Sm3Ir2Si2 (Cmcm): theory against experiment

Volume
- calculated, r2SCAN: 20.8 Å³/atom
- lab: 20.58 Å³/atom (diffraction)